Task: estimate the PBEsol+U+SOC result for hexagonal AuEuAs (P6_3/mmc, no. 194).
Answer: calculated band gap 0.0 eV
Experimentally, it has a band gap of 0 eV (metallic, no gap).

Task: estimate the HSE06 result for a (010)-oriented monoclinic Cr2Y2C3 surface (C2/m, no. 12) (slab thickness = 6.7 Å).
Answer: calculated band gap 0.0 eV